orthorhombic AlGa2N3 (No. 63)
functional: HSE06@PBE
calculated smallest direct gap: 2.948 eV
experimental value: AlGa2N3 (alloy, P63mc): band gap 4.09 eV (film, photoluminescence peak)

HLuO2 (Pmn21)
functional: HSE06@PBE
calculated smallest direct gap: 6.614 eV

InSbSe3, sheet
functional: DFT-PBE
calculated smallest direct gap: 1.272 eV

trigonal ordered CdSe0.5Te0.5 (No. 156), +0.75% biaxial strain in the (0001) plane
functional: HSE06@PBE
calculated smallest direct gap: 0.864 eV

AlBNAs (P-6m2), +1% biaxial strain in the (0001) plane, other dimensions held
functional: PBE+D3
calculated smallest direct gap: 0.836 eV

BaH2 (Pnma)
functional: PW91
calculated smallest direct gap: 3.475 eV

monoclinic CuILi2S3Te (No. 8)
functional: DFT-PBE
calculated smallest direct gap: 1.318 eV

half-Heusler BiCoZr, +1.5% biaxial strain in the (110) plane
functional: DFT-PBE
calculated smallest direct gap: 1.555 eV

hexagonal cesium manganese triiodide (CsMnI3) (No. 194)
functional: r2SCAN+rVV10
calculated smallest direct gap: 2.792 eV

NaBiZr2O6 (R3), at 4 GPa
functional: DFT (LDA)
calculated smallest direct gap: 2.966 eV

ZrPtS4 (P2/m)
functional: PBE0
calculated smallest direct gap: 2.421 eV

trigonal AsGa3P2 (No. 156), -0.8% biaxial strain in the (0001) plane
functional: PBE+D3
calculated smallest direct gap: 1.407 eV